We ran PET-OMat-S (machine-learned potential) on TiWAs2 (Imm2) and found that its incompressibility is 155 GPa.
When AlP (P-6m2) is calculated with rev-vdW-DF2, the incompressibility is 51 GPa. When AlP (F-43m) is measured, the bulk modulus is 95 GPa.
We ran GGA-PBEsol on ZrTaN2 (P-3m1) and found that its incompressibility is 290 GPa.
We ran r²SCAN on rutile-type silica and found that its incompressibility is 310 GPa. In the lab, it shows a bulk modulus of 288 GPa (stishovite, isothermal, static compression).
We ran PET-OMat-S (machine-learned potential) on Mn3ZnF8 (P-42m) and found that its incompressibility is 87 GPa.
When silicon nitride (Si3N4) (Fd-3m) (cell parameters taken from Ge3N4) is calculated with GGA-PBEsol, the incompressibility is 126 GPa. Experimentally, unstrained Si3N4 (P63/m) has a bulk modulus of 270 GPa (equation of state).
When Mg2AuAgZn2 (P-6m2) is calculated with SevenNet-l3i5 (machine-learned potential), the incompressibility is 65 GPa.
We ran SevenNet-0 (machine-learned potential) on TaSi3C4 (P3m1) and found that its incompressibility is 201 GPa.
We ran GGA-PBE on A-type lutetium oxide (P-3m1) and found that its incompressibility is 156 GPa. Measurements on Lu2O3 (Mn2O3 type, Ia-3) find a bulk modulus of 138.96 GPa (polycrystal, 293 K, isothermal, 96% dense, resonance).
When wurtzite CdSe (P63mc) is calculated with PBEsol+D3, the incompressibility is 58 GPa. As measured, CdSe (P63mc) has a bulk modulus of 53 GPa.
When Ti2NiZn (P4/mmm) is calculated with MACE-MPA-0 (machine-learned potential), the incompressibility is 125 GPa.
When Hg2Mg2S3Se (P3m1) is calculated with PET-OMat-S (machine-learned potential), the incompressibility is 50 GPa.
We ran PET-OMat-S (machine-learned potential) on CoAgCu2 (R-3m) and found that its incompressibility is 132 GPa.
We ran PET-OMat-S (machine-learned potential) on ZrW2Mo (P2/m) and found that its incompressibility is 212 GPa.
We ran PBE+D3(BJ) on GeSSe (P2/m) and found that its incompressibility is 40 GPa.
When fcc copper is calculated with r²SCAN, the incompressibility is 161 GPa. In the lab, it shows a bulk modulus of 133 GPa (fcc).
When InGa2As3 (P3m1) is calculated with DFT-LDA, the incompressibility is 67 GPa.
We ran GGA-PBEsol on cubic TiS2 (Fd-3m) and found that its incompressibility is 53 GPa. As measured, TiS2 (P-3m1) has a bulk modulus of 45.9 GPa (by x-ray diffraction under pressure).
We ran PET-MAD-S 1.6+D3(BJ) (machine-learned potential) on BiSbSeTe2 (R3m) and found that its incompressibility is 32 GPa.
When half-Heusler YPdBi (F-43m) is calculated with GGA-PBEsol, the incompressibility is 88 GPa.
We ran PET-OMat-S (machine-learned potential) on GeSi4C5 (P3m1) and found that its incompressibility is 200 GPa.
When Cs2AgYCl6 (Fm-3m) is calculated with GGA-PBEsol, the incompressibility is 28 GPa.
When hcp ruthenium (P6_3/mmc) is calculated with GGA-PBE, the incompressibility is 318 GPa. In the lab, it shows a bulk modulus of 314 GPa (single crystal, 295 K).
We ran r²SCAN on Li2PtSb (F-43m) and found that its incompressibility is 89 GPa.
When Ni4Pd (Immm) is calculated with PET-OMat-S (machine-learned potential), the incompressibility is 192 GPa.
We ran PET-OMat-S (machine-learned potential) on BaSc2Zr (P-6m2) and found that its incompressibility is 37 GPa.
We ran MACE-MPA-0 (machine-learned potential) on AgCuAl3 (R3m) and found that its incompressibility is 87 GPa.
We ran GGA-PBE on magnesium tin nitride (MgSnN2) (P3m1) (cell parameters taken from MgGeN2) and found that its incompressibility is 220 GPa.
When Cs2NaBiF6 (Fm-3m) is calculated with CHGNet 0.3.0 (machine-learned potential), the incompressibility is 24 GPa.
We ran SevenNet-l3i5 (machine-learned potential) on orthorhombic perovskite magnesium metagermanate and found that its incompressibility is 186 GPa. In the lab, it shows a bulk modulus of 229 GPa (perovskite).
We ran MACE-MPA-0 (machine-learned potential) on lutetium niobate (LuNbO4) (P2_1) and found that its incompressibility is 180 GPa.
When BaCaSn2O6 (Fm-3m) (cell parameters taken from BaCaTi2O6) is calculated with MACE-MPA-0 (machine-learned potential), the incompressibility is 253 GPa.